Calculated properties

r2SCAN+D3(BJ) gives GaAl6N7 [R3m] (+3% biaxial strain in the (0001) plane, other dimensions held) a directionally averaged hole effective mass (harmonic mean) of 0.765 m0.
rigid-ion Morse (force field) predicts that rutile tin dioxide (+0.8% biaxial strain in the (001) plane) (remark: without LO-TO splitting) has a highest Γ-point phonon frequency of 839 cm^-1. In the lab, unstrained SnO2 (rutile, P42/mnm) shows a highest zone-centre phonon of 776 cm⁻¹ (single crystal, B2g, Raman).
r2SCAN+D3(BJ) gives TiOCl [Pmmn] (-1.5% biaxial strain in the (001) plane) a DOS within ~0.2 eV of EF of 0.503 states/eV per atom and a mean in-plane stress (negative in compression) of -2.595 GPa.
GGA-PBEsol predicts that SnGeSi6 [P-42m] (at 6 GPa) has a volume per atom of 20.5 A^3/atom.
HSE03 predicts that a sheet of MoTe2 has an electron affinity (EA) of 3.57 eV.
DFT-LDA predicts that sinoite (disilicon dinitride oxide) (+2% biaxial strain in the (001) plane) has a volume per atom of 12.1 A^3/atom. In experiments on unstrained Si2N2O (Cmc21), the volume is 11.82 Å³/atom (diffraction).
GGA-PBEsol gives LiLaCdP2 [Pmmm] a lowest optical phonon frequency at Γ (imaginary shown as negative) of 53.76 cm^-1.
r2SCAN+D3(BJ) gives BaCaBi2Sb2 [Cm] a DOS within ~0.2 eV of EF of 0.450 states/eV per atom.
DFT-LDA gives Hf2NbCr2N5 [R3m] (-2% biaxial strain in the (0001) plane) a DOS within ~0.2 eV of EF of 0.525 states/eV per atom, a spin polarization around the Fermi energy of 28.66 %, a maximum local spin moment of 1.830 Bohr magnetons, a strain energy per atom of 12.71 meV/atom and a mean in-plane stress (negative in compression) of -10.20 GPa.
rSCAN predicts that a 2D slab of Mo2SeTe3 (+1.5% biaxial strain in its plane) has a DOS within ~0.2 eV of EF of 0.275 states/eV per atom.
r²SCAN predicts that SiSeBr2 [C2/m] (remark: doubtful: it includes the strain energy of another functional's geometry) has an E_form of -0.15 eV per atom.
PET-MAD-S 1.6 (machine-learned potential) gives AgNiAsCl [R3m] (+1.5% biaxial strain in the (0001) plane) a volume per atom of 18.5 A^3/atom.
non-SCC DFTB (tight binding) gives α-cristobalite silica (-1% uniaxial strain along [110]) a strain energy per atom of 0.262 meV/atom and a tension-positive uniaxial stress of -0.604 GPa.
GGA-PBEsol gives BaNiF4 [Cmc21] (+0.75% uniaxial strain along [100]) a magnetization M of 0.33 Bohr magnetons per atom.
GGA-PBE predicts that Sn5Ge4Pb [R3m] has a volume per atom of 32.7 A^3/atom.
HSE gives a 2D slab of TiCrCl6 a maximum local spin moment of 2.797 Bohr magnetons.
GGA-PBE gives Nb4S3Se5 [P3m1] (+3% biaxial strain in the (0001) plane, other dimensions held) (remark: doubtful: the average over energy may be far from the value at the Fermi level itself, and can even change the other way) a DOS within ~0.4 eV of EF of 0.738 states/eV per atom.
rigid-ion Morse (force field) gives BaSrO2 [R-3m] (-3% biaxial strain in the (0001) plane) a strain energy per atom of 10.35 meV/atom and a mean in-plane stress (negative in compression) of -3.040 GPa.
DFT-LDA predicts that HfSiO4 [F-43m] (-1% biaxial strain in the (111) plane) has an effective mass of electrons of 0.65 m0.
GGA-PBE gives PtRuNi2Si4 [Pm] a shortest Ni–neighbor distance in the first coordination shell of 2.307 angstrom and a longest Ni–neighbour distance in the first coordination sphere of 2.868 angstrom.
GGA-PBE predicts that B2 NiAl [Pm-3m] (remark: without LO-TO splitting) has a highest Γ-point phonon frequency of 290 cm^-1.
GGA-PBEsol predicts that LiHF2 [R-3m] (remark: without LO-TO splitting) has a highest Γ-point phonon frequency of 1773 cm^-1.
LAK predicts that BaSrHf2O6 [P4/mmm] (remark: doubtful) has a directionally averaged hole effective mass (harmonic mean) of 1.253 m0.
GGA-PBEsol gives BaSrRu2O6 [Fm-3m] (-1% biaxial strain in the (111) plane) a DOS within ~0.2 eV of EF of 0.548 states/eV per atom, a spin polarization around the Fermi energy of 7.23 %, a maximum local spin moment of 0.787 Bohr magnetons, a strain energy per atom of 2.725 meV/atom and a mean in-plane stress (negative in compression) of -3.148 GPa.
PBE+D3(BJ) predicts that VSn3S8 [P2/m] (+1.5% uniaxial strain along [100]) has a cell length a of 6.397 angstrom, a b-axis lattice constant of 3.559 angstrom, a length of lattice vector c of 11.15 angstrom, a ρ_calc of 4.341 g/cc, a mean nearest-neighbour distance of 2.493 angstrom and a shortest S–neighbor distance in the first coordination shell of 2.374 angstrom.
GGA-PBEsol predicts that Co3NiSi2 [Amm2] has a magnetization M of 0.19 Bohr magnetons per atom.
GGA-PBE predicts that CSi7 [P-43m] has a ρ_calc of 2.461 g/cc, a mean nearest-neighbour distance of 2.142 angstrom, a cell length a of 5.202 angstrom and a mean distance d_avg of the 4 nearest atoms from the C site of 2.024 angstrom.
PET-OMat-S (machine-learned potential) gives Ga7As6Sb [I-4m2] (-0.8% biaxial strain in the (001) plane) a volume per atom of 24.5 A^3/atom.
PBE+U gives Ca7MnIr2O12 [R32] an E_form of -2.63 eV per atom.
PBE0@PBE gives pirquitasite (silver zinc tin sulfide) [I-4] a theoretical energy gap of 2.32 eV.
mBJ gives potassium disilicate (K2Si2O5) [I41/a] a theoretical lowest direct bandgap of 7.626 eV.
r²SCAN predicts that Ta6VC7 [Immm] has an E_form of -0.71 eV per atom.